First-principles data

* ordered K0.875Na0.125NbO2F2 in Pm: r²SCANh (remark: without LO-TO splitting) highest phonon wavenumber at q = 0 (without LO–TO splitting) 976 cm^-1
* HfO2 in I4/m: PBE0 (remark: without LO-TO splitting) highest phonon wavenumber at q = 0 (without LO–TO splitting) 768 cm^-1; vs lab value: HfO2 (P21/c): highest zone-centre phonon 773 cm⁻¹ (Raman scattering)
* Nd2Zr3O9 in P-1: DFT (r2SCAN) (remark: without LO-TO splitting) highest phonon wavenumber at q = 0 (without LO–TO splitting) 752 cm^-1
* Hf2ZrGeO8 in I-42m: DFT (r2SCAN) (remark: without LO-TO splitting) highest phonon wavenumber at q = 0 (without LO–TO splitting) 768 cm^-1